Computed values

BeZnSi2As4 in I-4 | r2SCAN meta-GGA | V/N: 20.2 A^3/atom
Pt2B in R3m | r2SCAN meta-GGA | V/N: 12.8 A^3/atom
ZnAlSiN3 in I-42d | r²SCAN+rVV10 | V/N: 10.2 A^3/atom
LiInSe2 (LISe) in R-3m, no spin | r²SCAN+rVV10 | V/N: 21.4 A^3/atom
W8Fe2Al in P4/nmm | r2SCAN meta-GGA | V/N: 15.0 A^3/atom
Sr3SbBr3 in P21/m | r2SCAN meta-GGA | V/N: 38.2 A^3/atom
HgZn2BeTe4 in I-42m | r2SCAN meta-GGA | V/N: 28.4 A^3/atom
CuTaO3 in R-3c | r²SCAN+U+rVV10 | V/N: 11.0 A^3/atom
Hf15Ti7IrNbO48 in Cmm2 | r²SCANh | V/N: 11.8 A^3/atom
EuMg11Si12O36 in Pmm2 | r2SCAN meta-GGA | V/N: 8.4 A^3/atom
hexagonal Laves phase CaMg2 | r2SCAN meta-GGA | V/N: 28.3 A^3/atom; vs measured: volume 28.62 Å³/atom (diffraction)
MgBe7Si8N16 in P1 | HSE06 hybrid DFT | V/N: 8.6 A^3/atom
CdInI3 in Pmma | optB88-vdW | V/N: 39.8 A^3/atom
La5Os2Si2Sb2O3Br in P4mm | r²SCAN+rVV10 | V/N: 21.8 A^3/atom
NaBaAgSiO4 in P213 | r2SCAN meta-GGA | V/N: 15.7 A^3/atom
ordered CaHg2.5Cd2.5O6HCl in R3m | HSE06+D3 | V/N: 16.1 A^3/atom